When Au4Ag3CdIn (P-1) (P-1 order with 100% unlike pairs) is calculated with PET-OMat-S (machine-learned potential), the transverse speed of sound in a polycrystal is 1.186 km/s and the elastic Debye temperature is 151.2 K.
When NiMg3 (Pm-3m) is calculated with GGA-PBEsol, the density of states within about 0.2 eV of the Fermi level is 0.426 states/eV per atom, the mean Fermi velocity is 7.444 10⁵ m/s, the shear modulus (Hill average) is 31.49 GPa, the Young's modulus (Hill average) is 80.63 GPa, the elastic constant C11 is 78.50 GPa and the elastic constant C12 is 52.45 GPa.
When MoCoGe (P6₃/mmc, #194) (at 6 GPa) is calculated with r²SCAN, the density of states within about 0.2 eV of the Fermi level is 1.018 states/eV per atom and the enthalpy relative to the Pnma structure is 118.5 meV/atom.
We ran MGGAC on Mg₃Cd₂ZnTe₆ (P3m1, #156) and found that its mean electron mass is 0.24 m_e.
We ran N12-SX on Sr₂PdLiAs₂ (P6̄m2, #187) (+1% uniaxial strain along [010]) and found that its calculated band gap is 0.00 eV.
When TaNi3 (Pmmn) (+2% uniaxial strain along [100]) is calculated with EAM (force field), the volume is 12.0 Å³/atom. As measured, unstrained TaNi3 (Pmmn) has a volume of 12.22 Å³/atom (diffraction).
We ran HSE on Rb₂PbTe₂ (Ibam, #72) (+1.5% biaxial strain in the (001) plane, other dimensions held) and found that its calculated smallest direct gap is 1.994 eV, its hole mass (harmonic mean over directions) is 1.508 m_e, its energy relative to the unstrained cell is 2.039 meV/atom and its mean in-plane stress, positive in tension is 0.449 GPa.
We ran GGA-PBEsol on delafossite YCuO₂ (R3̄m, #166) (+3% biaxial strain in the (0001) plane, other dimensions held) (remark: doubtful) and found that its mean electron mass is 0.75 m_e.
We ran GGA-PBEsol on La₄Co₂ZnCd₂ (Pm, #6) (+3% biaxial strain in the (001) plane, other dimensions held) and found that its density of states within about 0.2 eV of the Fermi level is 0.856 states/eV per atom, its energy relative to the unstrained cell is 13.87 meV/atom and its mean in-plane stress, positive in tension is 3.082 GPa.
We ran AM05 on BiAlPAs (Cm, #8) (remark: doubtful: the gap is so narrow that the bands may be crossed or inverted) and found that its calculated band gap is 0.12 eV.
We ran r²SCAN on V₄C₂GaSn (P6̄m2, #187) and found that its energy of formation is -0.49 eV/atom.
When WTa₂ (P1̄, #2) is calculated with MS1, the density of states within about 0.2 eV of the Fermi level is 0.929 states/eV per atom.